DFT results

Calculations on CsBa2AsCl2 in P-6m2, #187 (+2.25% axial strain in the [11-20] direction) with PBE yield a volume of 40.0 Å^3/atom. Calculations on Sc2MgO4 in R3m, #160 (under 5 GPa) with rigid-ion Morse (force field) yield a volume of 12.2 Å^3/atom. With PBEsol, we obtain for Zn3CdS2SeTe in Cm, #8 ((001) biaxial strain, ε = +1.5%) a volume of 23.8 Å^3/atom. Calculations on bismuth dioxide in P42/mnm, #136 with PBEsol yield a volume of 15.3 Å^3/atom. In the lab, BiO2 (P21/m) shows a volume of 23.80 Å³/atom (298 K, diffraction). Calculations on wurtzite zinc sulfide in P63mc, #186 ((0001) biaxial strain, ε = -1.2%) with Stillinger-Weber (force field) yield a volume of 19.6 Å^3/atom. Measurements on unstrained ZnS (P63mc) find a volume of 19.81 Å³/atom (diffraction). Calculations on LiBiO3 in R-3c with SevenNet-l3i5 (machine-learned potential) yield a volume of 12.6 Å^3/atom. Calculations on GaSbCl3I3 in P3 with PBE+D3(BJ) yield a volume of 33.0 Å^3/atom. Calculations on CsCl-type cesium iodide with PET-MAD-S 1.6 (machine-learned potential) yield a volume of 48.7 Å^3/atom. When CsI (Pm-3m) is measured, the volume is 47.62 Å³/atom (diffraction). With GFN1-xTB (tight binding), we obtain for Co2Ni2GeSi3 in Pm, #6 a volume of 12.9 Å^3/atom. Calculations on ScGaSi2O7 in C2, #5 with PBE yield a volume of 11.2 Å^3/atom. With PBE, we obtain for cubic lead titanate in Pm-3m, #221 a volume of 12.5 Å^3/atom. In the lab, PbTiO3 (P4mm) shows a volume of 12.62 Å³/atom (298 K, diffraction). Calculations on PdNiAuZn in F-43m, #216 with PBEsol yield a volume of 13.7 Å^3/atom. Calculations on Ge3C in P3m1, #156 (-1.6% axial strain in the [11-20] direction) with PBEsol yield a volume of 16.9 Å^3/atom. Calculations on Zr3Ge3N8 in R-3m, #166 with PET-OMat-S (machine-learned potential) yield a volume of 12.2 Å^3/atom. With CHGNet 0.3.0 (machine-learned potential), we obtain for Sn3Si4Ge7 in R3m (+1% biaxial strain in the (0001) plane) (remark: doubtful: it relaxed to a cell whose proportions differ from the given one's by over 8%) a volume of 25.2 Å^3/atom. Calculations on anti-CdI2-type dititanium oxide ((0001) biaxial strain, ε = +1.5%) with LDA yield a volume of 11.8 Å^3/atom. Calculations on Zr7C3N4 in C2/m, #12 ((001) biaxial strain, ε = +1.6%) with PBE yield a volume of 12.8 Å^3/atom. With PBE+D3(BJ), we obtain for MoReTe4 in P-6m2 a volume of 24.2 Å^3/atom. With PET-OMat-S (machine-learned potential), we obtain for ZnAuAlO4 in R3m, #160 a volume of 11.7 Å^3/atom. Calculations on GeSc2TiO6 in R3, #146 with PET-OMAD-S+D3(BJ) (machine-learned potential) yield a volume of 11.4 Å^3/atom. With SevenNet-0 (machine-learned potential), we obtain for In2AlAsSb2 in Imm2, #44 a volume of 31.8 Å^3/atom. Calculations on InNiSb2 in P-4m2, #115 with PBE yield a volume of 29.3 Å^3/atom. Calculations on tetragonal strontium titanate with optB88-vdW yield a volume of 12.1 Å^3/atom. When it is measured, the volume is 11.84 Å³/atom (diffraction). With PET-MAD-S 1.6+D3(BJ) (machine-learned potential), we obtain for Bi4SSe3I4 in Pm a volume of 32.6 Å^3/atom.